Calculated properties

[PBEsol] Ag2SnSe3 (space group Imm2) (remark: without LO-TO splitting): highest phonon wavenumber at q = 0 (without LO–TO splitting) = 232 cm^-1
[revTPSS] TiTaNi (space group Fmmm, orthorhombic) (remark: doubtful: it includes the strain energy of another functional's geometry): formation enthalpy = -0.3 eV per atom
[PBEsol] In4BP4Sb (space group R3m, rhombohedral), P = 3 GPa: atomic volume = 23 Å^3/atom
[PBEsol] Ga2AlP2As (space group Imm2, orthorhombic), +2% isotropic strain within the (010) plane: static k value = 13
[Hartree-Fock] K2AgSb (space group Cmcm, orthorhombic): atomic volume = 40 Å^3/atom [measured: K2AgSb (C2221): volume 33.97 Å³/atom (diffraction)]
[PBE0] ScInGaN3 (space group P3m1, trigonal), uniaxial strain ε = +1.5% along [0001]: calculated VBM–CBM gap = 3.4 eV
[PBE0] ZrSi5N8 (space group F-43m, cubic): polycrystalline transverse sound velocity = 5.711 km/s, θ_D from elastic constants = 908.0 K
[LDA] Y2Rh3Si (space group R-3m): atomic volume = 16 Å^3/atom
[HSE06] Cd6Hg2Se5Te3 (space group P3m1, trigonal): atomic volume = 31 Å^3/atom
[r²SCAN] HfZrLi2 (space group P4mm), on the lattice of HfZrAg2 (remark: without LO-TO splitting): highest phonon wavenumber at q = 0 (without LO–TO splitting) = 412 cm^-1
[r²SCAN] Zr6AlGa2N3 (space group C2/m, monoclinic): atomic volume = 16 Å^3/atom
[r²SCAN] Ti3Sn (space group Pm-3m, cubic): density of states within about 0.2 eV of the Fermi energy = 1.216 states/eV per atom
[r²SCAN] YPd2Ga (space group P63/mmc, hexagonal), P = 9 GPa: lowest optical phonon frequency at Γ (imaginary shown as negative) = 76.35 cm^-1
[PBEsol] ZnHg3Te4 (space group R3m, rhombohedral), keeping the ZnCd3Te4 lattice (remark: without LO-TO splitting): highest phonon wavenumber at q = 0 (without LO–TO splitting) = 179 cm^-1
[r2SCAN+D3(BJ)] SeTe2 (space group P1, triclinic): lowest optical phonon frequency at Γ (imaginary shown as negative) = 46.63 cm^-1
[WC] NbTa2Mo (space group Fm-3m), on the lattice of NbW2Mo: calculated VBM–CBM gap = 0.0 eV